First-principles data

- Mo4S6SeTe (space group Pm), under an applied pressure of 8 GPa: PBE+D3(BJ) maximum first-shell bond length around molybdenum 2.668 Å, volume change -9.636 %
- Ag3Al5 (space group P4/mmm), (001) in-plane biaxial strain of +2%: r2SCAN (001) out-of-plane strain -1.472 %
- cubic double perovskite BYNO: GW (G0W0 from PBE) computed band-gap energy 4.38 eV; vs experiment: band gap 3.8 eV (powder, diffuse reflectance)
- ScYN2 (space group P4/mmm): rSCAN (remark: doubtful) effective mass of electrons 0.21 m0
- B2 ruthenium aluminide (space group Pm-3m), uniaxial strain ε = -2.4% along [001]: SevenNet-l3i5 (machine-learned potential) lowest zone-center optical phonon frequency (negative if imaginary) 237.2 1/cm
- Tl3RuF6 (space group Fm-3m): PBE density 6.924 g/cm^3, average nearest-neighbor distance 2.326 Å, unit-cell parameter a 9.262 Å, mean distance d_avg of the 6 nearest atoms from the Ru site 2.008 Å
- HfMo2N3 (space group P6_3/mmc): SevenNet-l3i5 (machine-learned potential) Hill-averaged shear modulus GH 92.85 GPa, polycrystalline Young's modulus (Hill) 238.4 GPa, energy relative to the P-3m1 ordering -7.160 meV atom⁻¹
- CsLaNF (space group R3m), uniaxial strain ε = +1.5% along [11-20]: PBE energy relative to the unstrained structure 1.114 meV atom⁻¹, uniaxial stress σ (positive in tension) 1.106 GPa
- α-boron (space group R-3m), uniaxial strain ε = +1.5% along [1-100]: LDA atomic volume 7.1 A^3/atom; vs experiment: unstrained B (R-3m): volume 7.32 Å³/atom (diffraction)
- LuScAuGa (space group F-43m): PET-OMat-S (machine-learned potential) atomic volume 20.8 A^3/atom
- NbW (space group Cmmm): PBE (remark: without LO-TO splitting) maximum zone-center phonon frequency (no LO-TO splitting) 226 1/cm
- Mg2CdZn3S6 (space group P3m1): MACE-MPA-0 (machine-learned potential) formation energy from the elements -0.97 eV per atom
- BiPd (space group P6_3/mmc), uniaxial strain ε = +1.6% along [1-100]: PW91 computed band-gap energy 0.00 eV; vs experiment: unstrained BiPd (orthorhombic, Cmc21): band gap 0 eV (a metal, no gap)
- La2RuAlO6 (space group Fm-3m): PBEsol+U electronic density of states near the Fermi level (within about 0.2 eV) 0.429 states/eV per atom
- cubic indium(III) arsenide (space group F-43m), (001) in-plane biaxial strain of -2%: PBEsol density 5.691 g/cm^3, average nearest-neighbor distance 2.621 Å, shortest In–X distance (X in the first shell) 2.621 Å, maximum first-shell bond length around indium 2.621 Å, (001) out-of-plane strain 2.219 %; vs experiment: unstrained InAs (cubic, F-43m): density 5.67 g/cm³ (298 K)
- SnZnO2 (space group P4mm), at 2 GPa: PBE+D3(BJ) unit-cell parameter a 3.850 Å, c-axis length 4.184 Å, density 5.785 g/cm^3, average nearest-neighbor distance 2.063 Å, shortest Sn–X distance (X in the first shell) 2.217 Å, maximum first-shell bond length around tin 2.217 Å
- AsSbSTe2 (space group R3m), under an applied pressure of 2 GPa: PBE+D3(BJ) lowest zone-center optical phonon frequency (negative if imaginary) 53.33 1/cm
- SbI3 (antimony triiodide) (space group P6_3), -3.6% uniaxial deformation along [11-20], cell otherwise fixed: rev-vdW-DF2 reciprocal of the direction-averaged inverse hole effective mass 4.342 m0, energy relative to the unstrained structure 4.909 meV atom⁻¹, uniaxial stress σ (positive in tension) -1.106 GPa
- ordered In0.5Al0.5N (space group R3m), uniaxial strain ε = -1.6% along [0001]: PBE+D3 atomic volume 13.1 A^3/atom
- PdCo5 (space group P-6m2): PBEsol electronic density of states near the Fermi level (within about 0.2 eV) 0.942 states/eV per atom, spin polarization near the Fermi level -64.24 %, maximum atom-resolved spin moment 1.799 μB
- GeS2 (space group Ibam): rVV10 reciprocal of the direction-averaged inverse hole effective mass 1.654 m0
- CoCuSi2 (space group Pmn2_1), (100) in-plane biaxial strain of -2.25%: MS2 electronic density of states near the Fermi level (within about 0.2 eV) 0.332 states/eV per atom
- MgZrAgTl (space group F-43m): PBE (remark: without LO-TO splitting) maximum zone-center phonon frequency (no LO-TO splitting) 195 1/cm
- Sn3GeSi2N8 (space group Pm): PBE unit-cell parameter a 8.218 Å, unit cell dimension b 3.201 Å, c-axis length 8.343 Å, density 5.123 g/cm^3, average nearest-neighbor distance 1.855 Å, lattice angle β of the conventional cell 118.1 degrees